Relaxed structures from a DFT study of interstitial Pd in Si2CN4 (Aea2)

They can include metastable forms and reference structures, such as a clean host or a free molecule. Learned potentials proposed many of the starting structures, and made any amorphous part.

A periodic cell (C12N48PdSi24, charge -1, atomic moments summing to 0.6 μB), relaxed in r2SCAN with forces of up to 0.23 eV/Å left:
85
Lattice="10.9346 0 0 5.4673 -6.963 -7.2743 5.4673 6.963 -7.2743" pbc="T T T"
C 10.896 0.039 -14.314
C 16.393 0.037 -14.336
N 13.842 -1.132 -11.927
N 19.244 -1.143 -11.889
C 13.673 0.06 -11.942
C 19.143 0.063 -11.913
N 13.513 1.254 -11.893
N 19.039 1.268 -11.881
Si 7.637 -4.184 -9.694
Si 13.121 -4.084 -9.737
Si 10.377 -2.784 -9.736
Si 15.852 -2.775 -9.727
Si 11.418 2.877 -9.721
Si 16.905 2.855 -9.722
Si 8.65 4.237 -9.69
Si 14.171 4.195 -9.719
N 10.736 -1.142 -9.501
N 16.217 -1.147 -9.476
C 10.889 0.054 -9.481
C 16.328 0.052 -9.504
N 16.424 1.253 -9.479
N 11.041 1.251 -9.401
N 11.609 -3.732 -8.976
N 17.056 -3.727 -8.968
N 8.872 -3.172 -8.983
N 14.333 -3.122 -8.981
N 7.512 3.099 -9
N 12.95 3.218 -8.975
N 10.214 3.88 -8.983
N 15.697 3.855 -8.976
Si 5.976 -4.112 -7.302
Si 11.453 -4.102 -7.3
Si 8.712 -2.797 -7.311
Si 14.185 -2.791 -7.3
Si 7.65 2.832 -7.307
Si 13.112 2.855 -7.3
Si 10.376 4.19 -7.301
Si 15.844 4.197 -7.294
N 8.416 -1.156 -7.095
C 8.198 0.027 -7.064
C 13.656 0.034 -7.067
N 5.648 -5.742 -7.029
N 11.117 -5.736 -7.049
N 13.835 -1.157 -7.04
N 8.002 1.213 -6.982
N 13.469 1.225 -7.046
N 10.747 5.81 -6.997
N 16.122 5.823 -6.971
N 6.143 3.243 -6.573
N 11.596 3.213 -6.553
N 8.869 3.809 -6.557
N 7.483 -3.728 -6.544
N 12.955 -3.734 -6.543
N 10.223 -3.159 -6.548
N 15.665 -3.2 -6.55
N 14.327 3.817 -6.546
N 5.666 -1.202 -4.986
Si 7.645 -4.086 -4.871
Si 13.157 -4.059 -4.859
Si 10.389 -2.788 -4.877
Si 4.963 -2.731 -4.9
Si 6 2.837 -4.9
Si 11.443 2.857 -4.873
Si 8.715 4.194 -4.888
Si 14.168 4.179 -4.867
C 10.916 0.037 -4.654
N 5.844 1.195 -4.718
N 10.769 -1.159 -4.645
C 5.441 -0.019 -4.616
N 11.052 1.234 -4.613
N 6.123 -3.774 -4.122
N 11.615 -3.747 -4.124
N 8.871 -3.123 -4.119
N 3.411 -3.022 -4.123
N 12.959 3.189 -4.112
N 7.491 3.267 -4.122
N 4.764 3.822 -4.143
N 10.23 3.838 -4.132
Pd 4.149 0.712 -3.333
N 8.315 -1.145 -2.174
C 2.724 -0.042 -2.233
C 8.171 0.052 -2.227
N 8.035 1.25 -2.211
N 2.349 1.168 -1.966
N 2.497 -1.252 -1.912

A periodic cell (C12N48PdSi24, charge -1, atomic moments summing to 0.7 μB), relaxed in r2SCAN with forces of up to 0.29 eV/Å left:
85
Lattice="10.9346 0 0 5.4673 -6.963 -7.2743 5.4673 6.963 -7.2743" pbc="T T T"
C 10.978 0.007 -14.299
C 16.405 0.03 -14.331
N 18.798 1.135 -11.962
C 13.726 0.016 -11.868
N 13.837 -1.183 -11.837
N 19.053 -1.23 -11.847
C 19.374 -0.004 -11.825
N 13.63 1.219 -11.849
Pd 10.28 0.722 -11.54
Si 7.691 -4.161 -9.671
Si 13.146 -4.093 -9.66
Si 15.902 -2.803 -9.668
Si 10.41 -2.716 -9.674
C 10.866 0.07 -9.693
Si 16.96 2.824 -9.685
Si 8.765 4.122 -9.676
Si 14.239 4.189 -9.67
Si 11.512 2.766 -9.627
N 16.312 -1.192 -9.384
C 16.449 0.005 -9.436
N 16.575 1.203 -9.411
N 10.743 -1.135 -9.31
N 11.329 1.162 -9.174
N 17.1 -3.803 -8.918
N 11.629 -3.733 -8.94
N 8.899 -3.187 -8.925
N 14.379 -3.131 -8.919
N 7.538 3.169 -8.921
N 13.015 3.262 -8.909
N 10.278 3.778 -8.925
N 15.746 3.788 -8.926
Si 11.487 -4.108 -7.271
Si 8.748 -2.811 -7.258
Si 10.428 4.162 -7.255
Si 6.013 -4.131 -7.237
Si 14.218 -2.771 -7.238
Si 7.697 2.818 -7.243
Si 13.178 2.867 -7.244
Si 15.905 4.145 -7.25
N 11.103 -5.74 -7.054
N 5.422 5.773 -7.082
N 8.324 -1.202 -6.959
N 13.893 -1.138 -6.961
C 8.203 -0.004 -7.007
C 13.735 0.058 -6.999
N 8.062 1.193 -6.98
N 13.605 1.255 -6.959
N 10.751 5.801 -7.022
N 5.603 -5.75 -6.917
N 7.534 -3.786 -6.499
N 12.992 -3.735 -6.508
N 10.257 -3.171 -6.498
N 15.739 -3.148 -6.49
N 6.181 3.177 -6.49
N 11.659 3.221 -6.49
N 8.916 3.788 -6.492
N 14.394 3.833 -6.495
Si 13.149 -4.189 -4.842
Si 7.712 -4.134 -4.821
Si 4.964 -2.824 -4.802
Si 10.429 -2.798 -4.83
Si 6.003 2.838 -4.808
Si 11.498 2.839 -4.821
Si 8.755 4.154 -4.819
Si 14.193 4.201 -4.807
N 10.804 -1.171 -4.584
C 5.513 -0.006 -4.56
C 10.931 0.027 -4.617
N 5.649 1.193 -4.551
N 11.049 1.226 -4.586
N 5.387 -1.208 -4.505
N 6.182 -3.832 -4.068
N 11.644 -3.753 -4.075
N 3.44 -3.188 -4.08
N 8.905 -3.132 -4.076
N 13.022 3.123 -4.076
N 7.532 3.191 -4.071
N 4.794 3.819 -4.077
N 10.273 3.807 -4.07
C 8.263 0.057 -2.155
N 2.913 -1.214 -2.144
N 8.481 -1.128 -2.145
C 2.742 -0.021 -2.148
N 2.564 1.17 -2.087
N 8.055 1.243 -2.108

A periodic cell (C12N48PdSi24, charge -3, atomic moments summing to 0.5 μB), relaxed in r2SCAN with forces of up to 0.25 eV/Å left:
85
Lattice="10.9346 0 0 5.4673 -6.963 -7.2743 5.4673 6.963 -7.2743" pbc="T T T"
C 16.287 0.07 -14.358
C 10.911 0.009 -14.277
N 19.222 -1.23 -11.858
C 13.745 0.009 -11.856
C 19.103 -0.031 -11.874
N 13.969 -1.181 -11.831
N 13.522 1.199 -11.835
N 18.982 1.168 -11.821
Si 7.629 -4.172 -9.683
Si 15.84 -2.882 -9.694
Si 10.352 -2.772 -9.676
Si 16.916 2.773 -9.686
Si 11.522 2.881 -9.674
Si 8.716 4.112 -9.693
Si 14.25 4.266 -9.703
Si 13.119 -4.132 -9.63
N 16.318 -1.248 -9.605
N 10.607 -1.111 -9.46
C 16.431 -0.053 -9.493
C 10.91 0.058 -9.462
N 16.58 1.139 -9.355
N 11.185 1.231 -9.439
N 17.063 -3.81 -8.902
N 11.594 -3.678 -8.929
N 8.842 -3.184 -8.937
N 14.33 -3.109 -8.904
N 7.51 3.144 -8.926
N 13.014 3.28 -8.933
N 10.236 3.785 -8.94
N 15.73 3.754 -8.921
Si 11.451 -4.103 -7.269
Si 8.713 -2.83 -7.253
Si 15.855 4.134 -7.256
Si 10.391 4.184 -7.264
Si 5.945 -4.121 -7.221
Si 14.09 -2.622 -7.201
Si 13.123 2.743 -7.239
Si 7.662 2.819 -7.243
N 10.635 5.844 -7.106
N 10.954 -5.701 -6.995
N 8.272 -1.204 -7.024
C 8.17 -0.004 -7.015
N 8.045 1.195 -6.965
N 5.341 5.769 -6.997
N 5.559 -5.753 -6.923
N 13.36 1.19 -6.864
N 13.621 -1.13 -6.84
N 12.976 -3.85 -6.521
N 7.496 -3.797 -6.501
N 10.223 -3.155 -6.535
N 15.684 -3.107 -6.506
N 6.154 3.187 -6.491
N 11.629 3.328 -6.508
N 8.872 3.799 -6.507
N 14.356 3.784 -6.509
C 12.976 -0.022 -6.425
C 11.872 -0.104 -5.434
Si 10.562 -2.674 -4.886
N 11.463 -1.287 -4.869
N 11.214 0.992 -4.88
Si 11.474 2.644 -4.916
Si 13.113 -4.167 -4.848
Si 7.728 -4.098 -4.816
Si 4.919 -2.795 -4.832
Si 5.984 2.841 -4.811
Si 8.759 4.103 -4.811
Si 14.158 4.106 -4.842
C 5.417 0.024 -4.559
N 5.587 1.217 -4.567
N 5.252 -1.169 -4.479
N 11.597 -3.871 -4.082
N 6.185 -3.738 -4.087
N 3.424 -3.233 -4.078
N 8.96 -3.106 -4.118
N 12.959 3.139 -4.077
N 7.487 3.213 -4.062
N 10.232 3.6 -4.073
N 4.757 3.815 -4.079
Pd 10.036 -0.216 -3.544
C 8.521 0.257 -2.397
N 2.866 -1.221 -2.171
N 8.622 -1.039 -2.2
C 2.697 -0.029 -2.17
N 2.539 1.166 -2.083
N 7.763 1.196 -1.98

A periodic cell (C12N48PdSi24), relaxed in r2SCAN with forces of up to 0.15 eV/Å left:
85
Lattice="10.9346 0 0 5.4673 -6.963 -7.2743 5.4673 6.963 -7.2743" pbc="T T T"
C 10.916 0.024 -14.309
C 16.393 0.027 -14.305
C 13.647 0.031 -11.871
C 19.119 0.046 -11.878
N 19.045 1.249 -11.856
N 13.862 -1.154 -11.839
N 19.183 -1.161 -11.839
N 13.431 1.216 -11.84
Si 7.66 -4.128 -9.683
Si 13.116 -4.136 -9.712
Si 10.394 -2.763 -9.677
Si 15.856 -2.804 -9.701
Si 16.925 2.83 -9.688
Si 11.443 2.857 -9.705
Si 8.715 4.176 -9.684
Si 14.191 4.162 -9.693
C 16.383 0.014 -9.457
N 16.219 -1.178 -9.433
C 10.89 0.046 -9.418
N 11.05 1.239 -9.439
N 16.542 1.21 -9.418
N 10.724 -1.145 -9.326
N 17.08 -3.758 -8.951
N 14.353 -3.201 -8.961
N 11.616 -3.742 -8.942
N 8.876 -3.16 -8.947
N 7.507 3.185 -8.938
N 12.97 3.185 -8.949
N 10.237 3.831 -8.942
N 15.708 3.804 -8.941
Si 5.967 -4.115 -7.275
Si 11.452 -4.115 -7.27
Si 8.712 -2.802 -7.269
Si 14.182 -2.807 -7.304
Si 7.648 2.828 -7.254
Si 13.11 2.86 -7.27
Si 10.379 4.179 -7.262
Si 15.867 4.164 -7.263
N 13.725 -1.174 -7.21
C 13.602 0.011 -7.066
N 5.551 -5.737 -7.016
N 11.1 -5.744 -7.008
N 8.34 -1.18 -6.997
C 8.191 0.015 -7.014
N 8.048 1.212 -6.974
N 5.346 5.784 -6.994
N 10.754 5.798 -6.988
N 13.428 1.212 -6.897
N 7.487 -3.769 -6.522
N 12.965 -3.74 -6.518
N 10.226 -3.161 -6.516
N 15.692 -3.124 -6.535
N 6.123 3.161 -6.505
N 11.602 3.21 -6.517
N 8.861 3.817 -6.519
N 14.328 3.847 -6.53
Pd 14.571 1.239 -4.961
Si 4.93 -2.728 -4.861
Si 7.631 -4.117 -4.841
Si 13.147 -4.095 -4.843
Si 10.388 -2.813 -4.84
Si 5.966 2.836 -4.812
Si 11.449 2.83 -4.848
Si 8.727 4.179 -4.84
Si 14.191 4.204 -4.842
N 5.461 -1.143 -4.67
N 10.765 -1.184 -4.579
C 10.919 0.01 -4.607
C 5.267 0.08 -4.634
N 11.078 1.206 -4.576
N 5.678 1.237 -4.273
N 11.622 -3.768 -4.091
N 6.116 -3.744 -4.103
N 8.871 -3.168 -4.094
N 3.405 -3.085 -4.098
N 7.503 3.22 -4.103
N 12.992 3.164 -4.108
N 10.246 3.801 -4.102
N 4.792 3.912 -4.096
C 8.18 0.012 -2.184
N 8.023 1.205 -2.156
N 2.852 -1.175 -2.101
N 8.346 -1.182 -2.143
C 2.691 0.018 -2.13
N 2.521 1.211 -2.087

A periodic cell (C12N48PdSi24, charge -2), relaxed in r2SCAN with forces of up to 0.28 eV/Å left:
85
Lattice="10.9346 0 0 5.4673 -6.963 -7.2743 5.4673 6.963 -7.2743" pbc="T T T"
C 10.931 0.033 -14.39
C 16.353 0.061 -14.276
N 13.836 -1.19 -11.896
N 19.457 -1.142 -11.903
C 13.682 0.003 -11.923
C 19.253 0.05 -11.9
N 13.561 1.203 -11.908
N 19.044 1.244 -11.864
N 11.163 -1.223 -9.911
Si 10.472 -2.767 -9.77
Si 13.113 -4.158 -9.706
Si 7.737 -4.018 -9.686
Si 15.862 -2.798 -9.697
Si 11.427 2.726 -9.698
Si 16.966 2.864 -9.701
Si 14.165 4.117 -9.702
Si 8.773 4.221 -9.713
N 16.18 -1.152 -9.453
C 16.403 0.034 -9.479
N 16.612 1.222 -9.461
C 10.79 -0.148 -9.338
N 10.968 1.149 -9.333
N 17.123 -3.725 -8.958
N 14.353 -3.202 -8.959
N 12.976 3.107 -8.961
N 10.281 3.837 -8.962
N 15.704 3.799 -8.969
N 11.608 -3.799 -8.934
N 8.911 -2.977 -8.94
N 7.543 3.232 -8.948
Pd 9.484 0.416 -8.047
Si 6.046 -4.121 -7.287
Si 11.416 -4.076 -7.254
Si 14.212 -2.844 -7.28
Si 13.117 2.798 -7.276
Si 10.401 4.175 -7.281
Si 15.833 4.187 -7.294
Si 8.675 -2.583 -7.234
Si 7.638 2.823 -7.239
N 5.823 -5.782 -7.085
N 16.036 5.85 -7.108
N 13.9 -1.196 -7.026
C 13.681 -0.011 -7.018
N 13.463 1.174 -6.951
N 10.772 5.821 -7.013
N 10.995 -5.699 -6.926
N 8.212 -0.986 -6.929
N 7.864 1.233 -6.793
N 12.957 -3.754 -6.521
N 7.549 -3.741 -6.542
N 15.688 -3.283 -6.54
N 10.238 -3.028 -6.523
N 11.621 3.218 -6.515
N 6.146 3.333 -6.538
N 8.895 3.799 -6.528
N 14.33 3.784 -6.545
C 7.493 0.025 -6.396
C 6.289 -0.094 -5.352
N 5.895 -1.307 -5.055
Si 7.669 -4.136 -4.87
Si 5.087 -2.72 -4.91
N 5.786 1.023 -4.864
Si 6.01 2.665 -4.926
Si 14.252 4.145 -4.861
Si 13.197 -4.076 -4.842
Si 10.4 -2.761 -4.831
Si 11.476 2.873 -4.836
Si 8.706 4.136 -4.849
C 10.937 0.05 -4.559
N 11.158 1.234 -4.555
N 10.725 -1.136 -4.473
N 6.153 -3.855 -4.096
N 11.656 -3.725 -4.104
N 8.893 -3.185 -4.099
N 3.485 -3.053 -4.132
N 7.502 3.163 -4.1
N 12.972 3.285 -4.09
N 4.763 3.607 -4.112
N 10.236 3.808 -4.096
C 8.144 -0.03 -2.184
C 2.818 0.107 -2.194
N 2.697 1.31 -2.176
N 8.262 -1.232 -2.146
N 2.93 -1.099 -2.147
N 8.034 1.171 -2.147

A periodic cell (C12N48PdSi24, charge -3, atomic moments summing to 0.5 μB), relaxed in r2SCAN with forces of up to 0.26 eV/Å left:
85
Lattice="10.9346 0 0 5.4673 -6.963 -7.2743 5.4673 6.963 -7.2743" pbc="T T T"
C 10.968 -0.032 -14.279
C 16.341 -0.001 -14.258
N 13.753 -1.269 -11.989
N 19.47 -1.117 -11.867
C 13.65 -0.072 -11.898
C 19.179 0.055 -11.865
N 13.508 1.123 -11.779
N 18.916 1.231 -11.838
Si 7.695 -4.115 -9.677
Si 10.436 -2.844 -9.659
Si 14.23 4.124 -9.664
Si 8.763 4.173 -9.665
Si 13.204 -4.134 -9.626
Si 15.995 -2.632 -9.608
Si 16.961 2.731 -9.643
Si 11.49 2.803 -9.647
N 10.866 -1.218 -9.42
C 10.979 -0.018 -9.414
N 11.111 1.18 -9.364
N 16.477 -1.141 -9.257
N 16.713 1.184 -9.248
N 17.106 -3.862 -8.926
N 11.654 -3.81 -8.904
N 8.929 -3.177 -8.94
N 14.398 -3.115 -8.913
N 13 3.174 -8.899
N 7.525 3.307 -8.918
N 10.281 3.784 -8.911
N 15.731 3.777 -8.918
C 17.112 -0.031 -8.829
C 7.283 -0.114 -7.841
Si 6.029 -4.171 -7.253
Si 8.591 -2.689 -7.293
N 7.702 -1.297 -7.285
N 7.931 0.983 -7.274
Si 7.673 2.635 -7.321
Si 15.925 4.102 -7.251
Si 11.424 -4.109 -7.218
Si 14.231 -2.8 -7.239
Si 13.168 2.833 -7.219
Si 10.392 4.093 -7.215
N 11.098 -5.775 -6.96
C 13.73 0.016 -6.963
N 13.564 1.209 -6.974
N 5.382 5.732 -7
N 10.645 5.772 -6.96
N 5.616 -5.796 -6.943
N 13.889 -1.177 -6.881
N 7.548 -3.88 -6.49
N 12.967 -3.745 -6.49
N 15.726 -3.228 -6.48
N 10.19 -3.116 -6.523
N 6.193 3.143 -6.483
N 11.665 3.205 -6.469
N 8.917 3.591 -6.481
N 14.393 3.807 -6.486
Pd 9.106 -0.231 -5.936
Si 7.7 -4.205 -4.82
Si 13.097 -4.086 -4.802
Si 4.972 -2.856 -4.818
Si 10.364 -2.707 -4.831
C 10.62 0.246 -4.794
Si 6.048 2.786 -4.818
Si 11.497 2.821 -4.764
Si 8.776 4.064 -4.825
Si 14.261 4.186 -4.81
N 5.383 -1.234 -4.551
N 10.528 -1.051 -4.594
C 5.518 -0.036 -4.578
N 5.634 1.164 -4.522
N 11.385 1.186 -4.391
N 6.172 -3.841 -4.058
N 11.601 -3.697 -4.065
N 3.446 -3.174 -4.071
N 8.885 -3.224 -4.053
N 13.021 3.277 -4.061
N 4.839 3.777 -4.07
N 7.554 3.129 -4.036
N 10.286 3.843 -4.035
N 3.058 -1.134 -2.197
C 2.864 0.054 -2.208
N 2.715 1.245 -2.154
N 8.334 -1.207 -2.125
C 8.238 -0.003 -2.131
N 8.124 1.199 -2.05

A periodic cell (C24N96PdSi48, charge +2), relaxed in r2SCAN:
169
Lattice="0 -13.9259 0 0 0 -14.5487 10.9346 -6.963 -7.2743" pbc="T T T"
N 10.768 -8.149 -21.604
N 10.22 -17.098 -21.092
Si 7.663 -18.111 -19.406
Si 10.342 -16.71 -19.428
Si 8.714 -9.822 -19.413
N 10.697 -14.993 -19.241
C 8.26 -6.992 -19.151
N 8.452 -8.183 -19.107
N 8.087 -5.798 -19.132
N 8.86 -17.087 -18.659
N 7.494 -10.769 -18.658
N 10.207 -10.278 -18.641
Si 8.698 -16.784 -16.961
Si 7.667 -11.14 -16.984
Si 4.933 -9.833 -17.019
Si 10.397 -9.812 -16.979
Si 5.979 -4.201 -16.981
N 5.28 -8.203 -16.757
N 10.812 -8.178 -16.81
C 5.432 -7.008 -16.758
N 8.338 -15.161 -16.675
C 8.183 -13.966 -16.731
N 8.041 -12.768 -16.731
N 5.567 -5.811 -16.684
N 3.418 -10.208 -16.262
N 7.495 -17.783 -16.226
N 10.216 -17.154 -16.225
N 6.153 -10.771 -16.238
N 8.894 -10.178 -16.226
N 4.776 -3.2 -16.243
Si 4.95 -16.699 -14.592
Si 5.982 -11.103 -14.563
Si 3.279 -9.785 -14.622
N 2.923 -8.083 -14.56
Si 7.619 -18.145 -14.546
Si 10.365 -16.812 -14.543
Si 0.528 -11.103 -14.543
Si 8.742 -9.842 -14.543
Si 2.239 -4.073 -14.544
N 5.396 -15.094 -14.369
C 2.833 -6.913 -14.375
N 10.701 -15.181 -14.262
C 0.04 -13.923 -14.293
C 5.448 -13.89 -14.341
N 5.495 -12.687 -14.25
N 8.411 -8.208 -14.278
C 8.147 -7.032 -14.284
N 0.261 -12.738 -14.192
N 7.863 -5.859 -14.218
N 2.774 -5.704 -14.069
N 6.11 -17.706 -13.807
N 8.857 -17.209 -13.801
N 7.499 -10.794 -13.804
N 2.029 -10.616 -13.802
N 10.251 -10.241 -13.803
N 4.78 -10.073 -13.82
N 0.705 -3.775 -13.813
N 3.42 -3.057 -13.804
Si 8.679 -16.859 -12.127
Si 7.652 -11.198 -12.134
Si 2.212 -10.925 -12.123
Si 10.411 -9.884 -12.123
Si 4.973 -9.75 -12.142
Si 0.587 -4.057 -12.135
Si 5.899 -4.105 -12.141
Si 3.294 -2.596 -12.143
C 0.235 -6.937 -11.962
C 5.325 -6.917 -11.973
Pd 2.929 -5.821 -12.001
N 5.086 -5.694 -11.969
N 3.033 -14.884 -11.947
C 8.102 -14.045 -11.894
C 2.834 -13.698 -11.899
N 7.935 -12.848 -11.894
N 10.768 -8.258 -11.851
N 5.471 -8.1 -11.926
C 10.928 -7.064 -11.914
N 0.795 -5.818 -11.922
N 8.253 -15.243 -11.837
N 2.656 -12.512 -11.793
N 7.443 -17.867 -11.396
N 10.201 -17.217 -11.392
N 6.142 -10.746 -11.384
N 0.691 -10.591 -11.383
N 8.895 -10.266 -11.384
N 3.421 -9.908 -11.382
N 2.02 -3.479 -11.352
N 4.769 -3.064 -11.362
N 2.788 -5.668 -9.908
Si 7.617 -18.164 -9.699
Si 10.369 -16.83 -9.726
Si 4.956 -16.691 -9.665
Si 0.527 -11.085 -9.732
Si 5.986 -11.091 -9.698
Si 8.747 -9.861 -9.721
Si 3.282 -9.713 -9.669
Si 2.226 -3.983 -9.714
C 0.048 -13.943 -9.58
N 0.236 -12.749 -9.591
C 2.847 -6.865 -9.571
N 10.715 -15.194 -9.485
C 10.922 -14.008 -9.459
N 8.389 -8.23 -9.488
C 8.16 -7.049 -9.474
C 5.45 -13.892 -9.423
N 5.531 -12.691 -9.436
N 7.914 -5.869 -9.405
N 5.362 -15.092 -9.346
N 2.942 -8.031 -9.332
N 6.119 -17.738 -8.953
N 8.856 -17.2 -8.975
N 7.513 -10.795 -8.959
N 2.035 -10.671 -8.976
N 10.262 -10.207 -8.96
N 4.795 -10.075 -8.953
N 0.704 -3.821 -8.959
N 3.433 -3.111 -8.91
Si 8.691 -16.79 -7.311
Si 2.196 -11.112 -7.308
Si 7.674 -11.148 -7.284
Si 4.945 -9.793 -7.25
Si 10.393 -9.779 -7.303
Si 0.553 -4.212 -7.279
Si 5.971 -4.168 -7.27
Si 3.26 -2.803 -7.219
N 8.303 -15.164 -7.072
C 8.188 -13.964 -7.067
N 2.587 -12.741 -7.146
C 0.004 -7.039 -7.061
N 0.259 -5.859 -7.093
C 2.721 -13.934 -7.049
N 8.089 -12.762 -6.996
C 5.443 -6.983 -7.003
N 5.541 -5.783 -7.029
N 2.853 -15.126 -6.903
N 5.331 -8.183 -6.924
N 7.499 -17.764 -6.534
N 0.675 -10.802 -6.549
N 6.153 -10.799 -6.545
N 3.411 -10.161 -6.542
N 8.888 -10.158 -6.542
N 2.06 -3.836 -6.528
N 4.785 -3.173 -6.514
Si 0.507 -11.199 -4.878
Si 5.993 -11.164 -4.871
Si 3.239 -9.843 -4.858
Si 2.217 -4.216 -4.852
Si 4.941 -16.782 -4.833
C 5.481 -13.982 -4.586
N 0.153 -12.832 -4.647
N 5.652 -12.791 -4.608
N 2.857 -8.23 -4.555
C 2.734 -7.032 -4.608
N 2.612 -5.833 -4.598
N 5.317 -15.174 -4.497
N 6.148 -17.78 -4.106
N 2.019 -10.825 -4.124
N 4.763 -10.211 -4.131
N 0.697 -3.887 -4.096
N 3.419 -3.229 -4.107
Si 2.181 -11.178 -2.45
Si 0.54 -4.238 -2.417
Si 3.258 -2.862 -2.442
C 2.693 -13.991 -2.186
N 2.552 -12.795 -2.164
N 2.826 -15.189 -2.138
N 0.2 -5.858 -2.085
N 0.675 -10.8 -1.681
N 2.071 -3.875 -1.675

A periodic cell (C24N96PdSi48), relaxed in r2SCAN:
169
Lattice="0 -13.9259 0 0 0 -14.5487 10.9346 -6.963 -7.2743" pbc="T T T"
N 10.862 -19.624 -21.753
C 10.837 -20.825 -21.661
N 10.654 -8.113 -21.601
N 10.256 -17.055 -21.078
Si 7.679 -18.069 -19.395
Si 10.414 -16.738 -19.397
Si 8.722 -9.787 -19.394
C 8.206 -6.963 -19.163
N 10.797 -15.118 -19.112
N 8.354 -8.159 -19.144
N 8.06 -5.767 -19.123
N 8.895 -17.094 -18.654
N 7.506 -10.754 -18.65
N 10.237 -10.151 -18.643
Si 8.736 -16.745 -16.977
Si 7.666 -11.112 -16.973
Si 4.936 -9.78 -16.975
Si 10.402 -9.785 -16.968
Si 6.003 -4.145 -16.974
N 8.357 -15.123 -16.701
C 8.201 -13.929 -16.735
N 8.045 -12.734 -16.707
N 5.311 -8.157 -16.704
N 10.777 -8.162 -16.701
C 5.467 -6.962 -16.734
C 10.932 -6.967 -16.737
N 5.622 -5.767 -16.703
N 7.52 -17.715 -16.229
N 10.254 -17.101 -16.234
N 6.15 -10.753 -16.228
N 3.424 -10.144 -16.229
N 8.884 -10.142 -16.226
N 4.787 -3.173 -16.223
Si 7.682 -18.073 -14.554
Si 10.412 -16.744 -14.557
Si 0.51 -11.071 -14.574
Si 5.988 -11.11 -14.552
Si 3.247 -9.803 -14.551
Si 8.726 -9.784 -14.55
Si 4.949 -16.754 -14.544
Si 2.209 -4.147 -14.547
N 5.301 -15.125 -14.276
N 10.788 -15.121 -14.284
C 5.459 -13.93 -14.311
N 5.618 -12.736 -14.29
N 2.834 -8.182 -14.28
N 8.359 -8.16 -14.279
C 2.675 -6.986 -14.311
C 8.208 -6.965 -14.313
N 2.506 -5.791 -14.285
N 8.058 -5.77 -14.287
N 6.173 -17.714 -13.8
N 8.897 -17.101 -13.809
N 2.037 -10.804 -13.809
N 7.504 -10.749 -13.804
N 4.767 -10.142 -13.806
N 10.243 -10.144 -13.802
N 0.686 -3.739 -13.799
N 3.448 -3.215 -13.783
Pd 1.336 -1.21 -12.932
Si 8.735 -16.742 -12.134
Si 2.221 -11.128 -12.115
Si 7.658 -11.111 -12.13
Si 4.929 -9.78 -12.13
Si 10.397 -9.778 -12.129
Si 6.015 -4.153 -12.125
Si 0.538 -4.136 -12.115
Si 3.288 -2.814 -12.103
N 8.352 -15.122 -11.865
C 2.652 -13.901 -11.925
C 8.196 -13.927 -11.895
N 8.042 -12.732 -11.863
N 5.348 -8.168 -11.873
N 10.764 -8.152 -11.857
C 0.014 -6.96 -11.89
C 5.501 -6.973 -11.902
C 10.924 -6.958 -11.886
N 0.163 -5.764 -11.884
N 5.657 -5.78 -11.87
N 3.037 -15.089 -11.709
N 2.76 -12.683 -11.741
N 7.528 -17.715 -11.376
N 10.252 -17.09 -11.386
N 0.686 -10.77 -11.388
N 6.142 -10.76 -11.382
N 3.398 -10.075 -11.393
N 8.88 -10.141 -11.384
N 2.061 -3.8 -11.366
N 4.8 -3.202 -11.364
Si 7.677 -18.07 -9.7
Si 4.947 -16.75 -9.694
Si 10.402 -16.723 -9.713
Si 0.533 -11.115 -9.708
Si 5.986 -11.116 -9.706
Si 3.258 -9.772 -9.707
Si 8.715 -9.783 -9.712
Si 2.209 -4.147 -9.687
C 5.475 -13.933 -9.453
C 10.914 -13.903 -9.469
C 8.199 -6.965 -9.468
N 5.327 -15.129 -9.421
N 10.743 -15.093 -9.447
N 0.149 -12.735 -9.434
N 5.634 -12.739 -9.416
N 2.889 -8.156 -9.392
N 8.356 -8.16 -9.433
C 2.733 -6.962 -9.429
N 2.577 -5.768 -9.399
N 8.04 -5.772 -9.439
N 8.898 -17.105 -8.953
N 2.045 -10.748 -8.958
N 7.503 -10.75 -8.957
N 4.774 -10.14 -8.96
N 10.236 -10.138 -8.963
N 6.166 -17.714 -8.943
N 0.689 -3.787 -8.948
N 3.43 -3.181 -8.945
Si 8.731 -16.738 -7.278
Si 2.204 -11.108 -7.283
Si 7.649 -11.114 -7.282
Si 4.931 -9.78 -7.284
Si 10.361 -9.789 -7.296
Si 0.534 -4.144 -7.273
Si 6.007 -4.147 -7.27
Si 3.272 -2.818 -7.272
N 2.901 -15.119 -7.008
N 8.325 -15.122 -7.019
C 2.744 -13.924 -7.043
C 8.178 -13.928 -7.047
N 2.587 -12.729 -7.013
N 8.031 -12.732 -7.012
N 5.314 -8.16 -7.014
C 0.01 -6.963 -7.036
C 5.472 -6.965 -7.039
N 0.165 -5.768 -7.001
N 5.631 -5.771 -7.001
N 7.525 -17.718 -6.524
N 0.689 -10.754 -6.533
N 6.141 -10.753 -6.528
N 8.873 -10.155 -6.524
N 3.417 -10.133 -6.533
N 2.049 -3.781 -6.523
N 4.787 -3.179 -6.523
Si 0.532 -11.105 -4.856
Si 5.99 -11.109 -4.851
Si 3.263 -9.777 -4.857
Si 4.94 -16.747 -4.847
Si 2.205 -4.138 -4.848
N 5.313 -15.123 -4.579
C 5.465 -13.928 -4.61
N 0.149 -12.726 -4.579
N 5.617 -12.732 -4.579
N 2.886 -8.154 -4.584
C 2.73 -6.959 -4.613
N 2.574 -5.764 -4.579
N 6.16 -17.715 -4.101
N 2.05 -10.754 -4.112
N 4.777 -10.135 -4.104
N 0.688 -3.773 -4.104
N 3.424 -3.175 -4.095
Si 2.202 -11.098 -2.435
Si 0.533 -4.133 -2.431
Si 3.271 -2.812 -2.419
N 2.888 -15.115 -2.152
C 2.72 -13.921 -2.183
N 2.543 -12.729 -2.153
N 0.145 -5.747 -2.154
N 0.703 -10.693 -1.689
N 2.045 -3.778 -1.671
